VTi₂Ta₃C₆ [P-1, triclinic], W at the Ta position (site 2 of 2), on 1 of 6 sublattice sites
functional: DFT-PBEsol
density of states within about 0.4 eV of the Fermi energy: 0.361 states/eV per atom

VZrGe (001) [I4/mmm, tetragonal], slab thickness = 21.6 Å
functional: DFT-PBEsol
surface energy γ: 1.93 J m-2

ZnCdMg₂Se₄ [P3m1, trigonal], neutral vacant Cd site, pure-element reservoirs, 32-atom supercell
functional: r2SCAN+rVV10
formation energy E_f: 3.75 eV

Zn₂Ni₃Ti (10-10) [P-3m1, trigonal], slab thickness = 10.6 Å
functional: hybrid DFT (HSE06)
remark: doubtful: it includes the strain energy of another functional's geometry
surface energy γ: 1.97 J m-2

ferroelectric TaLiO₃, Zn at the Ta position, on 1 of 8 sublattice sites
functional: TASK
calculated maximum gap around the Fermi energy: 3.166 eV
calculated HOMO-LUMO gap: 0.412 eV
lab value: undoped TaLiO3 (near-stoichiometric ferroelectric TaLiO3, R3c): optical gap = 4.7 eV (UV-visible-NIR absorption)

MnNb₂Si₂ [P4/mbm, tetragonal]
functional: hybrid DFT (HSE06)
remark: not the ground state
density of states within about 0.4 eV of the Fermi energy: 0.311 states/eV per atom
spin polarization near the Fermi level: 52.53 %
largest atomic spin magnetic moment: 3.923 Bohr magnetons

Ni₅Mn (100) [Cmmm, orthorhombic], slab thickness = 7.0 Å
functional: DFT (r2SCAN)
average nearest-neighbour interatomic distance: 2.417 Å
separation of the film's two opposite outermost atomic planes: 5.527 Å
minimum interatomic distance: 2.354 Å

MoSi2-type Au2Al [I4/mmm]
functional: r2SCAN+SOC
volume per atom: 16.3 Å^3/atom

Sc₆O₅ [C2/m, monoclinic]
functional: DFT (r2SCAN)
formation energy per atom: -2.87 eV atom⁻¹

antiperovskite SnCa₃O [Pm-3m, cubic], Sb at the Sn position, on 1 of 8 sublattice sites
functional: hybrid DFT (HSE06)
remark: doubtful
M_tot per cell: 1.002 Bohr magnetons

GaIn₄Ti₅ (110) [P4/mmm, tetragonal], slab thickness = 8.3 Å
functional: SevenNet-0 (machine-learned potential)
surface energy γ: 1.29 J m-2

V₂TiSe₆ [C2/m, monoclinic], atomically thin sheet, 1L
functional: r2SCAN+D3(BJ)
remark: doubtful: it includes the strain energy of another functional's geometry
formation energy per atom: -0.90 eV atom⁻¹

hexagonal Co₃N, Sb at the Co position, on 1 of 18 sublattice sites
functional: mBEEF
remark: doubtful: it includes the strain energy of another functional's geometry
energy of substitution: 0.49 eV

AuW (110) [Pm-3m, cubic], slab thickness = 9.0 Å
functional: EAM (force field)
surface energy γ: 1.03 J m-2

Ir5Co [P-62m], (10-10) surface, 4.0 Å film
functional: PBEsol+SOC
remark: not the ground state
net magnetic moment μ: 0.44 Bohr magnetons per atom

Nb₂AsP [Cm, monoclinic], neutral vacant P site (site 2 of 2), simulation box of 24 atoms
functional: rev-vdW-DF2
calculated HOMO-LUMO gap: 0.000 eV

MoCu [P4/mmm], (110) surface, 9.0 Å film
functional: DFT (r2SCAN)
calculated bandgap: 0.00 eV

ScSiGeTaO₈ [I-4m2, tetragonal], Zr at the Ta position, on 1 of 4 sublattice sites
functional: DFT-PBEsol
calculated maximum gap around the Fermi energy: 3.840 eV
calculated HOMO-LUMO gap: 0.000 eV

Y2ScCu3 [P4/mmm], (101) surface, 9.6 Å film
functional: DFT-PBEsol
density of states within about 0.2 eV of the Fermi energy: 0.786 states/eV per atom

Mo5Al [C2/m]
functional: HISS
density of states within about 0.4 eV of the Fermi energy: 0.400 states/eV per atom

MgAgCl3 [R-3], (11-20) surface, 13.0 Å film
functional: r2SCAN+D4
surface energy γ: 0.36 J m-2

SnCu₃ [P6₃/mmc, hexagonal], W at the Sn position, 16.7% W substitution
functional: hybrid DFT (HSE06)
density of states within about 0.4 eV of the Fermi energy: 0.268 states/eV per atom

CoHfAs (010) [Pnma, orthorhombic], slab thickness = 9.4 Å
functional: hybrid DFT (HSE06)
WF: 4.27 eV

RaCa2As2 [P-3m1], (11-20) surface, 9.7 Å film
functional: HISS
calculated lowest direct bandgap: 1.749 eV

LT-PtTiGe, Mg at the Ge position, on 1 of 8 sublattice sites
functional: optB86b-vdW
remark: doubtful: the moment doesn't fit the electron count, so bands are partly filled on this k-mesh
M_tot per cell: 1.794 Bohr magnetons
largest atomic spin magnetic moment: 0.457 Bohr magnetons

GaTi₃C (100) [P4/mbm, tetragonal], slab thickness = 11.6 Å
functional: hybrid DFT (HSE06)
remark: doubtful: it includes the strain energy of another functional's geometry
surface energy γ: 2.43 J m-2

ScSeCl [Pmmn], sheet, 2 layers
functional: HSE06+D3
me*: 1.90 m_e

LiCN₄H₂O, atomically thin sheet
functional: DFT-PBEsol
CBM depth below vacuum: 1.59 eV

GaZnPdRh (110) [F-43m, cubic], slab thickness = 4.2 Å
functional: PET-MAD-S 1.6 (machine-learned potential)
surface energy γ: 1.49 J m-2

Cs2TeCl4Br2 [I4/mmm], (100) surface, 15.1 Å film
functional: hybrid DFT (HSE06)
average nearest-neighbour interatomic distance: 2.836 Å
separation of the film's two opposite outermost atomic planes: 15.11 Å
minimum interatomic distance: 2.494 Å

Pd₄Sc₅Si₆ [C2/m, monoclinic], neutral interstitial O atom, simulation box of 30 atoms
functional: DFT (r2SCAN)
largest atomic shift in the host crystal: 0.289 Å

AlCdAgTe₃ [Cm, monoclinic]
functional: PET-OMat-S (machine-learned potential)
volume per atom: 33.1 Å^3/atom